At the r2SCAN+rVV10 level, Bi$_2$NiO$_6$ [P4$_2$/mnm] shows a maximum local magnetic moment of 1.57 Bohr magnetons, a μ$_{0M}$ of 0.00 T and a magnetic energy difference ΔE = E$_{other}$ − E$_{FM}$ (lowest-energy other order) of -17 meV per magnetic atom.
At the r²SCAN level, Mg8FeIr7F48 [R-3] (remark: the magnetic order is undecided) shows a maximum local magnetic moment of 4.06 Bohr magnetons, a μ$_{0M}$ of 0.04 T, a magnitude of the spin polarization at the Fermi level of 100 % and a magnetic energy difference ΔE = E$_{other}$ − E$_{FM}$ (lowest-energy other order) of -1 meV per magnetic atom.
At the r²SCAN level, CaFe2O4 [Pnma] shows a maximum local magnetic moment of 3.84 Bohr magnetons, a μ$_{0M}$ of 0.00 T and a magnetic energy difference ΔE = E$_{other}$ − E$_{FM}$ (lowest-energy other order) of -151 meV per magnetic atom. When it is measured, the ordered moment is 4 μB (for Fe, 4.2 K).
According to r2SCAN+U, kamiokite (Fe$_2$Mo$_3$O$_8$) has a maximum local magnetic moment of 3.45 Bohr magnetons, a μ$_{0M}$ of 0.00 T and a magnetic energy difference ΔE = E$_{other}$ − E$_{FM}$ (lowest-energy other order) of -8 meV per magnetic atom. In the lab, it shows an ordered moment of 4.6 μB (for Fe, 4.2 K, neutron powder diffraction).
According to r2SCAN+U, alpha-ferric oxide has a maximum local magnetic moment of 3.89 Bohr magnetons, a μ$_{0M}$ of 0.00 T and a magnetic energy difference ΔE = E$_{other}$ − E$_{FM}$ (lowest-energy other order) of -254 meV per magnetic atom. Experimentally, Fe2O3 (R-3c) has an ordered moment of 4.9 μB (α, for Fe, 4.2 K) and a saturation magnetisation of 0.00314 T (hematite (α), approximate, weak ferromagnetism).
According to r²SCAN, Sr16Al24SbO48Se3 [F-43m] (remark: the magnetic order is undecided) has a maximum local magnetic moment of 0.47 Bohr magnetons, a μ$_{0M}$ of 0.01 T and a magnitude of the spin polarization at the Fermi level of 100 %.
At the r²SCAN level, orthorhombic YMnO3 [Pnma] shows a maximum local magnetic moment of 3.23 Bohr magnetons, a μ$_{0M}$ of 0.00 T and a magnetic energy difference ΔE = E$_{other}$ − E$_{FM}$ (lowest-energy other order) of -6 meV per magnetic atom. In experiments on YMnO3 (Pnma), the ordered moment is 3.89 μB (for Mn, the amplitude of a sinusoidal modulation, at 1.7 K, by neutron diffraction, on a polycrystal). In experiments on YMnO3 (hexagonal, P63cm), the saturation moment per atom is 0.04 μB (in a saturating field, average per Mn over oxygen-deficient strained film on Al2O3 with coexisting ferromagnetic and antiferromagnetic regions, SQUID magnetometry).
According to r2SCAN+U, Fe$_7$Ti$_3$O$_{15}$ [P$\bar{1}$] (remark: the magnetic order is undecided) has a maximum local magnetic moment of 3.90 Bohr magnetons, a μ$_{0M}$ of 0.18 T and a magnetic energy difference ΔE = E$_{other}$ − E$_{FM}$ (lowest-energy other order) of -143 meV per magnetic atom.